Computed values

According to a learned potential, on a structure that the potential relaxed and DFT didn't, the magnesium palladium phosphide Mg2Pd5P2 (P4/mmm, no. 123) has a MLIP-relaxed volume (no DFT relaxation) of 15.04 Å³ per atom, an E_f (MLIP energy and geometry, not DFT-relaxed) of -0.680 eV per atom and a MLP-predicted formation energy with respect to competing phases for a structure relaxed by the MLP only, without DFT of -4 meV/atom. At the a learned potential, on a structure that the potential relaxed and DFT didn't level, the rhodium palladium arsenide RhPdAs (P4/nmm, no. 129) shows a MLIP-relaxed volume (no DFT relaxation) of 15.15 Å³ per atom, an E_f (MLIP energy and geometry, not DFT-relaxed) of -0.507 eV per atom and a MLP-predicted formation energy with respect to competing phases for a structure relaxed by the MLP only, without DFT of 19 meV/atom. Experiment gives Sc2Te3 (Fddd) a volume of 29.41 Å³/atom (298 K, diffraction). At the a learned potential, on a structure that the potential relaxed and DFT didn't level, Sc2Te3 (P3112) shows a MLIP-relaxed volume (no DFT relaxation) of 29.00 Å³ per atom, an E_f (MLIP energy and geometry, not DFT-relaxed) of -1.368 eV per atom and a MLP-predicted formation energy with respect to competing phases for a structure relaxed by the MLP only, without DFT of 46 meV/atom. At the a learned potential, on a structure that the potential relaxed and DFT didn't level, BaB2C4 (Amm2, no. 38) shows a MLIP-relaxed volume (no DFT relaxation) of 13.25 Å³ per atom, an E_f (MLIP energy and geometry, not DFT-relaxed) of -0.293 eV per atom and a MLP-predicted formation energy with respect to competing phases for a structure relaxed by the MLP only, without DFT of 16 meV/atom.